First-principles data

formula; symmetry; measured; theory; shear elastic modulus [GPa]; elastic modulus (E) [GPa]
gallium monophosphide; #8; GaP (F-43m): shear modulus = 55.3 GPa (isotropic average of measured elastic constants), Young's modulus = 140 GPa; DFT-r2SCAN; 49; 121
Ni₂Bi₄O₉; #14; -; DFT-r2SCAN; 53; 137
AsPo₂; #14; -; r²SCAN+rVV10; 9; 25
Ga₂ScGe; #123; -; DFT-r2SCAN; 31; 83
W₂TaB₃; #63; -; r²SCAN+D4; 217; 538
ordered Mg₀.₂₅Cd₀.₅Zn₀.₂₅Sb; #7; -; DFT-r2SCAN; 23; 60
Na2NiO2; Cmc21; -; r²SCAN+U; 32; 84
Mn₂BaTe₅; #129; -; r²SCAN+rVV10; 11; 29
Cr₁₂O₁₇; #5; -; r²SCAN+U; 111; 282
Hg₂MgCs₂Te₄; #15; -; r²SCAN+rVV10; 9; 24
TcNb₅Hf₂; #25; -; DFT-r2SCAN; 56; 151
SnPrNaSe₃; #156; -; r²SCAN+rVV10; 23; 58
Mg₂SbN; #194; -; DFT-r2SCAN; 39; 101
Bi₂TeS₂; #160; -; DFT-r2SCAN; 15; 37
In2Al2Bi3As; Cmm2; -; DFT-r2SCAN; 23; 59
Al₂Cu₃Sc; #164; -; DFT-r2SCAN; 54; 139
InBeHgAgTe₄; #82; -; DFT-r2SCAN; 18; 48
Co5Te8; P-3m1; -; DFT-r2SCAN; 35; 89
AlSnF5; P212121; -; DFT-r2SCAN; 17; 41
Li5Al4; P-3m1; -; DFT-r2SCAN; 43; 97
RhMg₃Y; #11; -; DFT-r2SCAN; 21; 56
PtCuO₂; #53; -; r²SCAN+U; 49; 134
MoHgAsPSe₂; #156; -; r²SCAN+rVV10; 23; 57
Ca2NiO4; Pbam; -; DFT-r2SCAN; 73; 183
BaSiAt; #82; -; DFT-r2SCAN; 7; 17
V₅Ta₃N₁₀; #63; -; DFT-r2SCAN; 187; 459
Bi₅Pd₃Te; #156; -; DFT-PBEsol; 18; 50
NiAs-type baria; #194; BaO (rock salt, Fm-3m): shear modulus = 35.37 GPa (298 K, adiabatic, Hill average of single-crystal constants, ultrasonic pulse); DFT-r2SCAN; 30; 79
chalcopyrite magnesium silicon diphosphide; -; -; r²SCAN+rVV10; 37; 96
LiRu7N; Imm2; -; DFT-r2SCAN; 144; 362
Co₄FeV₃Ti₂Li₃Ge₅; #44; -; r²SCAN+rVV10; 104; 261
Th4Ru7As6; Im-3m; -; DFT-PBEsol; 87; 226